Task: estimate the HSE12s result for Cu1 S2 Sc1 [I$\bar{4}$2d].
Answer: theoretical energy band gap 2.4 eV
Experimentally, Cu1 S2 Sc1 (P3m1) has a band gap of 2.05 eV (powder, diffuse reflection spectroscopy).

Q: What does r²SCAN give for Mo2 Ni3 Pt3 [R$\bar{3}$m] (2 + 2 superlattice)?
A: The theoretical energy band gap is 0.0 eV.

Task: estimate the HSE result for Mg2 N4 Si1 Sn1 [Pm] (2 + 2 superlattice).
Answer: Sn–neighbour distance averaged over the 4 closest atoms 2.036 Å and Si–neighbour distance averaged over the 4 closest atoms 1.808 Å

Q: What does GGA-PBEsol give for La2Ir3NiAs2P2 [P2] (2 + 2 superlattice)?
A: The near-Fermi-level density of states (DOS, window half-width ≈ 0.4 eV) is 0.582 states/eV per atom.

Task: estimate the PET-OMAD-S (machine-learned potential) result for Au3 In1 Sb1 [Pmmn].
Answer: atomic volume 21 A^3/atom

Task: estimate the HSE result for Ni2 Si2 Ti1 [I4/mmm].
Answer: near-Fermi-level density of states (DOS, window half-width ≈ 0.4 eV) 0.477 states/eV per atom

Q: What does MACE-MPA-0 (machine-learned potential) give for LiPdCu6 [P4/nmm] (2 + 2 superlattice)?
A: The shear modulus (VRH average) is 45.27 GPa, the polycrystalline Young's modulus (Hill) is 119.7 GPa, the Poisson's ratio ν$_H$ in the Hill approximation is 0.322, the polycrystalline longitudinal elastic wave velocity v$_l$ is 4.595 km/s, the polycrystalline transverse sound velocity is 2.355 km/s and the Debye temperature from elastic constants is 337.7 K.

Task: estimate the MACE-MPA-0 (machine-learned potential) result for KRbTiCl5 [Pmmm] (1 + 1 superlattice).
Answer: atomic volume 31 A^3/atom